Computed values

- rhombohedral In2YRbI6 [R3]: PET-MAD-S 1.6 (machine-learned potential) V/N 48 Å^3/atom
- tetragonal Co3Ru3WTi [P-4m2]: PET-OMat-S (machine-learned potential) V/N 13 Å^3/atom
- alpha-RbN3 [I4/mcm]: PET-OMat-S (machine-learned potential) V/N 20 Å^3/atom
- Ca5Au2 [C2/c]: r²SCAN V/N 32 Å^3/atom; vs experimental value: volume 31.50 Å³/atom (diffraction)
- monoclinic ordered In0.5Al0.5Cl3 [C2]: r²SCAN+D3(BJ) V/N 24 Å^3/atom
- rhombohedral Cu3Ni2Pt [R-3m]: EAM (force field) V/N 12 Å^3/atom
- Co2ZnSi [Fm-3m]: r²SCAN V/N 11 Å^3/atom
- rhombohedral SnAlS2 [R-3m]: r²SCAN V/N 21 Å^3/atom
- TiTa [P4/nmm]: vdW-DF3-opt1 V/N 17 Å^3/atom
- trigonal Pt3PdCo8Ni4 [P3m1]: EAM (force field) V/N 12 Å^3/atom
- tetragonal ordered Sr0.5Ca1.5Zn [P4/mmm]: GGA-PBEsol V/N 31 Å^3/atom
- monoclinic PtI2Br [C2/c]: GGA-PBEsol V/N 31 Å^3/atom